{"formula": "RbAlO2", "sg": "I-42d, No. 122", "case": "(110) slab, 4.0 Å slab", "xc": "PBEsol", "calculated min. direct gap [eV]": 2.589}
{"formula": "AlV3O6", "sg": "Cm, No. 8", "xc": "SevenNet-0 (machine-learned potential)", "V/N [Å³ per atom]": 10.6}
{"formula": "Li2SnF6", "sg": "C2/m", "xc": "PBEsol", "V/N [Å³ per atom]": 10.8}
{"formula": "Ba5As2", "sg": "C2/c, No. 15", "case": "Sr(Ba) (4-fold site), Sr doping level: 5%", "xc": "r²SCAN", "a [Å]": 17.82, "lattice parameter b [Å]": 7.672, "lattice parameter c [Å]": 8.758, "mean dopant–neighbour distance over the 4 closest atoms [Å]": 3.298, "change in average atomic volume [%]": -0.957}
{"formula": "corundum-type In2S3", "experiment": "a = 6.561, c = 17.57 Å (diffraction); In2S3 (β, I41/amd): density = 4.61 g/cm³", "xc": "HSE06", "a [Å]": 6.587, "lattice parameter c [Å]": 17.67, "mass density [g/cm^3]": 4.890, "average nearest-neighbor distance ⟨d_NN⟩ [Å]": 2.561, "minimum nearest-neighbour distance [Å]": 2.561}
{"formula": "ScSiTe3", "sg": "P-31m, No. 162", "xc": "rev-vdW-DF2", "CBM effective mass [m₀]": 0.49}
{"formula": "hexagonal Sb2Te", "sg": "P-3m1, No. 164", "case": "Be(Sb) (site 1 of 3), 1/24 substitution", "xc": "r2SCAN+D3(BJ)", "DOS near E_F (about ±0.4 eV) [states/eV per atom]": 0.150}
{"formula": "purple plague (AuAl2)", "xc": "AM05", "DOS near E_F (about ±0.4 eV) [states/eV per atom]": 0.297}
{"formula": "SiS2", "case": "sheet", "xc": "HISS", "valence band maximum below the vacuum level [eV]": 7.47}
{"formula": "Sr5Pb3F", "sg": "Fmmm, No. 69", "case": "F(i)[0], 36-atom supercell, referenced to the pure elements", "xc": "HSE06", "remark": "doubtful: it includes the strain energy of another functional's geometry", "formation energy E_f [eV]": -4.40}
{"formula": "MgHgZnS3", "sg": "C2, No. 5", "case": "Sb(Hg), 1/5 substitution", "xc": "MN15", "remark": "doubtful", "calculated maximum bandgap in the neighbourhood of the Fermi energy [eV]": 2.512}
{"formula": "V3WO8", "sg": "Immm", "xc": "r²SCAN", "magnetic moment per atom [μB/atom]": 0.42}
{"formula": "Fe4Pt3Cu2", "sg": "C2/m, No. 12", "xc": "PET-OMat-S (machine-learned potential)", "V/N [Å³ per atom]": 13.3}
{"formula": "CrClBr2", "sg": "C2/m, No. 12", "case": "isolated sheet, 2 monolayers", "xc": "LAK", "electron affinity χ [eV]": 4.81}
{"formula": "Pd4AgO8", "sg": "C2/m", "case": "(110) surface, 15.6 Å film", "xc": "PBEsol", "work function φ [eV]": 6.20}
{"formula": "La2CuSn4", "sg": "Pm, No. 6", "xc": "MACE-MPA-0 (machine-learned potential)", "V/N [Å³ per atom]": 27.0}
{"formula": "NiCu2Sn4", "sg": "C2/m", "xc": "PBEsol", "DOS near E_F (about ±0.2 eV) [states/eV per atom]": 0.350}
{"formula": "ZrPt6Sn", "sg": "P4/mmm, No. 123", "case": "W(Zr), 1/4 substitution", "xc": "r2SCAN+SOC", "substitutional energy [eV]": 4.14}
{"formula": "ZnHfN2", "sg": "R-3m, No. 166", "xc": "HSE06", "enthalpy of formation [eV/atom]": -1.02}
{"formula": "Mn2CoO6", "sg": "C2/m, No. 12", "xc": "r²SCAN", "remark": "not the ground state", "largest on-site spin moment [μ_B]": 2.689}
{"formula": "KH2MnPO5", "sg": "Pmn21, No. 31", "case": "(100) slab, 11.3 Å slab", "xc": "PBEsol", "remark": "not the ground state", "E_surf [J/m²]": 0.43}
{"formula": "ScTeSe", "sg": "Cmcm, No. 63", "xc": "HSE06", "remark": "doubtful: it includes the strain energy of another functional's geometry", "enthalpy of formation [eV/atom]": -1.41}
{"formula": "Nb3Br8", "sg": "P-3m1, No. 164", "case": "isolated sheet, 1L", "xc": "HSE06+D3(BJ)", "remark": "doubtful: it includes the strain energy of another functional's geometry", "enthalpy of formation [eV/atom]": -1.12}
{"formula": "Sr3TiAl2O9", "sg": "P-3m1, No. 164", "case": "Sn(Al), 1/6 substitution", "xc": "HSE06", "DOS near E_F (about ±0.4 eV) [states/eV per atom]": 0.374}
{"formula": "Mg4Ag2Cu", "sg": "R-3m, No. 166", "case": "Sn(Mg) (11-fold site), 1/16 substitution", "xc": "r2SCAN+rVV10", "DOS near E_F (about ±0.4 eV) [states/eV per atom]": 0.306}
{"formula": "CaAuAl", "sg": "P4/nmm", "xc": "r²SCAN", "enthalpy of formation [eV/atom]": -0.71}
{"formula": "AgCu2BiF8", "sg": "I422", "case": "neutral F vacancy, 24-atom cell, from the pure elements", "xc": "PBEsol", "formation energy E_f [eV]": 3.02}
{"formula": "CoAlCl6", "sg": "C2, No. 5", "case": "isolated sheet, 1L", "xc": "GW (G₀W₀@r2SCAN)", "calculated min. direct gap [eV]": 4.877}
{"formula": "Sc2Rh5P2", "sg": "P4/mmm, No. 123", "case": "B(i)[0], 36-atom supercell, referenced to the pure elements", "xc": "r2SCAN+SOC", "remark": "doubtful: it includes the strain energy of another functional's geometry", "formation energy E_f [eV]": 0.86}
{"formula": "Pd2AsSe", "sg": "P21/c, No. 14", "case": "(001) slab, 11.4 Å slab", "xc": "AM05", "work function φ [eV]": 4.82}
{"formula": "Ge3SeTe2", "sg": "P3m1", "case": "(11-20) surface, 10.2 Å film", "xc": "BEEF-vdW", "electron affinity χ [eV]": 4.31}
{"formula": "La2Y3", "sg": "R-3m, No. 166", "xc": "PBEsol", "frequency of the lowest Γ-point optical mode (negative values denote imaginary frequencies) [cm-1]": 35.13}